{"formula": "ordered Ga₀.₅Al₁.₅BN₃", "sg": "Cm", "xc": "HSE06@PBE", "calculated largest energy gap near the Fermi level [eV]": 4.405, "calculated E_LUMO − E_HOMO [eV]": 4.405}
{"formula": "SiO₂", "sg": "P1̄", "xc": "HSE06@PBE", "calculated largest energy gap near the Fermi level [eV]": 7.475, "calculated E_LUMO − E_HOMO [eV]": 7.475, "experimental value": "SiO2 (phase not stated): band gap = 9.0 eV (indirect)"}
{"formula": "perovskite KMgF₃", "case": "Cs incorporated on the K sublattice, 1/7 substitution", "xc": "r2SCAN", "calculated largest energy gap near the Fermi level [eV]": 8.336, "calculated E_LUMO − E_HOMO [eV]": 8.336}
{"formula": "ordered K₀.₅Li₀.₅TaO₃", "sg": "C2", "xc": "WC", "calculated largest energy gap near the Fermi level [eV]": 4.234, "calculated E_LUMO − E_HOMO [eV]": 4.234}
{"formula": "GeSi₂N₄", "sg": "Cc", "case": "Sb incorporated on the Ge sublattice, 1/4 substitution", "xc": "PBEsol0", "remark": "doubtful: the moment doesn't fit the electron count, so bands are partly filled on this k-mesh", "calculated largest energy gap near the Fermi level [eV]": 1.921, "calculated E_LUMO − E_HOMO [eV]": 0.000, "cell spin magnetic moment [Bohr magnetons]": 0.750, "highest spin magnetic moment among all atomic sites [Bohr magnetons]": 0.144}
{"formula": "ZnZrI₆", "sg": "R3", "xc": "HSE06@PBE", "calculated largest energy gap near the Fermi level [eV]": 2.483, "calculated E_LUMO − E_HOMO [eV]": 2.483}
{"formula": "ordered In₀.₇₅Ga₀.₂₅Se₀.₇₅S₀.₂₅", "sg": "P3m1", "case": "Sb incorporated on the Se sublattice (site 2 of 3), 1/12 substitution", "xc": "r2SCAN+D3(BJ)", "calculated largest energy gap near the Fermi level [eV]": 0.467, "calculated E_LUMO − E_HOMO [eV]": 0.000}
{"formula": "ThSiO4", "sg": "I41/amd", "case": "neutral O vacancy, 36-atom cell", "xc": "r2SCAN", "calculated largest energy gap near the Fermi level [eV]": 3.170, "calculated E_LUMO − E_HOMO [eV]": 3.170}
{"formula": "ordered LiTa₀.₅Nb₀.₅O₃", "sg": "R3", "case": "Sn incorporated on the Ta sublattice, 1/4 substitution", "xc": "PBEsol", "calculated largest energy gap near the Fermi level [eV]": 3.454, "calculated E_LUMO − E_HOMO [eV]": 0.000}
{"formula": "YLuTa₂O₈", "sg": "C2", "case": "W incorporated on the Ta sublattice (site 1 of 2), 1/4 substitution", "xc": "PBE0", "calculated largest energy gap near the Fermi level [eV]": 2.904, "calculated E_LUMO − E_HOMO [eV]": 2.567, "cell spin magnetic moment [Bohr magnetons]": 1, "highest spin magnetic moment among all atomic sites [Bohr magnetons]": 0.764}
{"formula": "LuScSi₂O₇", "sg": "C2", "case": "N incorporated on the O sublattice (site 4 of 4), 1/21 substitution", "xc": "r2SCAN", "calculated largest energy gap near the Fermi level [eV]": 2.546, "calculated E_LUMO − E_HOMO [eV]": 2.061}
{"formula": "Zn₃SiGe₂N₆", "sg": "C2/m", "xc": "PBEsol", "calculated largest energy gap near the Fermi level [eV]": 1.065, "calculated E_LUMO − E_HOMO [eV]": 1.065}
{"formula": "Mg₂TiSiO₆", "sg": "R3", "case": "Bi incorporated on the Ti sublattice, 1/4 substitution", "xc": "PBEsol", "calculated largest energy gap near the Fermi level [eV]": 1.357, "calculated E_LUMO − E_HOMO [eV]": 0.183}
{"formula": "ordered In₀.₂₅Ga₀.₇₅Se₀.₇₅S₀.₂₅", "sg": "P3m1", "xc": "HSE06@PBE", "calculated largest energy gap near the Fermi level [eV]": 1.388, "calculated E_LUMO − E_HOMO [eV]": 1.388}
{"formula": "cuprite Cu₂O", "case": "N incorporated on the O sublattice, dopant: N, 25%", "xc": "PBEsol+D3", "calculated largest energy gap near the Fermi level [eV]": 0.814, "calculated E_LUMO − E_HOMO [eV]": 0.000, "experimental value": "undoped Cu2O (cuprite, Pn-3m): band gap = 2.17 eV"}
{"formula": "ordered Al₀.₃₇₅Ga₀.₆₂₅As", "sg": "P1", "xc": "HSE06@PBE", "calculated largest energy gap near the Fermi level [eV]": 1.370, "calculated E_LUMO − E_HOMO [eV]": 1.370}
{"formula": "Cd₂ZnSSe₂", "sg": "I4̄m2", "case": "neutral native S interstitial, calculated in a cell of 30 atoms", "xc": "PBEsol", "calculated largest energy gap near the Fermi level [eV]": 0.703, "calculated E_LUMO − E_HOMO [eV]": 0.703}
{"formula": "ScGe₂SbTe₅", "sg": "P3m1", "xc": "HSE06", "calculated largest energy gap near the Fermi level [eV]": 0.671, "calculated E_LUMO − E_HOMO [eV]": 0.671}
{"formula": "Mg₂CdZn₃O₆", "sg": "Cm", "case": "neutral Cd on the Mg site (site 1 of 2), calculated in a cell of 24 atoms", "xc": "AM05", "calculated largest energy gap near the Fermi level [eV]": 0.654, "calculated E_LUMO − E_HOMO [eV]": 0.654}
{"formula": "Y₃Sc₄InN₈", "sg": "Pmmm", "xc": "r2SCAN+rVV10", "remark": "doubtful", "calculated largest energy gap near the Fermi level [eV]": 0.623}
{"formula": "ordered AsSbSe₀.₅Te₂.₅", "sg": "Cm", "case": "S incorporated on the Te sublattice (site 3 of 5), 1/15 substitution", "xc": "HSE06@PBE", "calculated largest energy gap near the Fermi level [eV]": 0.727, "calculated E_LUMO − E_HOMO [eV]": 0.727}
{"formula": "rutile-type ZrO2", "sg": "P42/mnm", "xc": "HSE06@PBE", "calculated largest energy gap near the Fermi level [eV]": 5.602, "calculated E_LUMO − E_HOMO [eV]": 5.602, "experimental value": "ZrO2 (phase not stated): band gap = 5.6 eV (nominal reported gap)"}
{"formula": "ordered Ge₀.₃₇₅Si₀.₆₂₅", "sg": "R3m", "xc": "PBE", "calculated largest energy gap near the Fermi level [eV]": 0.586, "calculated E_LUMO − E_HOMO [eV]": 0.586}
{"formula": "Au₂O₃", "sg": "Fdd2", "xc": "HSE06@PBE", "calculated largest energy gap near the Fermi level [eV]": 2.418, "calculated E_LUMO − E_HOMO [eV]": 2.418}
{"formula": "alpha-LiAlO2", "sg": "R-3m", "case": "neutral Li vacancy, 28-atom cell", "xc": "PBE+D3", "calculated largest energy gap near the Fermi level [eV]": 6.547, "calculated E_LUMO − E_HOMO [eV]": 0.000}
{"formula": "CdZnTe2", "sg": "P3m1", "xc": "HSE06", "calculated largest energy gap near the Fermi level [eV]": 1.706, "calculated E_LUMO − E_HOMO [eV]": 1.706}
{"formula": "ordered Na₀.₅Li₀.₅AgCl₂", "sg": "Pmm2", "case": "neutral native Ag interstitial, calculated in a cell of 32 atoms", "xc": "r2SCAN", "calculated largest energy gap near the Fermi level [eV]": 1.849, "calculated E_LUMO − E_HOMO [eV]": 0.000}
{"formula": "ordered AlP₀.₅As₀.₅", "sg": "R3m", "case": "+1.2% in-plane biaxial strain, (0001)-oriented (pseudocubic {111})", "xc": "PBEsol+D3(BJ)", "calculated largest energy gap near the Fermi level [eV]": 1.322, "calculated E_LUMO − E_HOMO [eV]": 1.322}
{"formula": "ordered Ge₀.₂₅Si₀.₇₅", "sg": "P3m1", "case": "P incorporated on the Ge sublattice, biaxial ε∥ = -1.5% on (0001), doping level 1/9", "xc": "PW91", "remark": "doubtful", "calculated largest energy gap near the Fermi level [eV]": 0.365, "calculated E_LUMO − E_HOMO [eV]": 0.000}
{"formula": "Zr₃Si₃N₈", "sg": "R3", "case": "neutral Si-site vacancy, calculated in a cell of 28 atoms", "xc": "r2SCAN0", "remark": "doubtful", "calculated largest energy gap near the Fermi level [eV]": 2.428}
{"formula": "Ga₂AlN₃", "sg": "P3m1", "case": "Zn incorporated on the Al sublattice (site 2 of 2), dopant: Zn, 25%", "xc": "r2SCAN", "calculated largest energy gap near the Fermi level [eV]": 1.983, "calculated E_LUMO − E_HOMO [eV]": 0.000, "experimental value": "Ga2AlN3 (alloy, P63mc): band gap = 4.09 eV (film, photoluminescence peak)"}
{"formula": "B2 CsCl", "xc": "HSE06@PBE", "calculated largest energy gap near the Fermi level [eV]": 6.643, "calculated E_LUMO − E_HOMO [eV]": 6.643, "experimental value": "band gap = 8.4 eV (approximate, exciton absorption not clearly separated, optical absorption)"}